Formula & Symmetry & Case & Theory & Remark & Result & expt. \\
\hline
triclinic CdZnNbVO₇ & P1, #1 & - & r²SCAN+rVV10 & doubtful & electron effective mass m* 1.92 m₀ & - \\
cubic tripotassium bismuthide & - & - & revPBE+D3(BJ) & - & average volume per atom 38.9 Å3/atom & K3Bi (P63/mmc): volume 45.17 Å³/atom (diffraction) \\
trigonal MgZn₃O₄ & P3m1, #156 & -0.5% biaxial strain in the (11-20) plane & MACE-MPA-0 (machine-learned potential) & - & E_strained − E_unstrained 0.339 meV per atom; mean in-plane normal stress in the tension-positive convention -0.872 GPa & - \\
NaAg3Li4S4 & P-43m & - & DFT-PBEsol & - & orientationally averaged effective hole mass (harmonic average) 0.456 m₀; G_VRH 19.43 GPa; Hill Young's modulus E_H 52.09 GPa; elastic stiffness c11 81.73 GPa; elastic stiffness c12 40.89 GPa & - \\
tetragonal La₂ZnTi₃O₁₀ & I4̄m2, #119 & +1% biaxial strain in the (001) plane, other dimensions held & DFT-PBE & - & mean distance to the closest neighbouring atom 2.001 Å; distance from lanthanum to the closest atom in its first coordination shell 2.515 Å; maximum first-shell La–neighbour separation r_max 2.938 Å & - \\
Fe2AlB2 & Cmmm & - & DFT-PBEsol & - & formation enthalpy -0.46 eV atom⁻¹ & - \\
hexagonal MoPtS₄ & P6̄m2, #187 & - & DFT (LDA) & - & mean density of states in a window of roughly ±0.2 eV centred on E_F 0.540 states/eV per atom & - \\
fluorite hafnium dioxide & - & - & DFT-r2SCAN & doubtful & average volume per atom 10.6 Å3/atom & volume 11.15 Å³/atom (diffraction) \\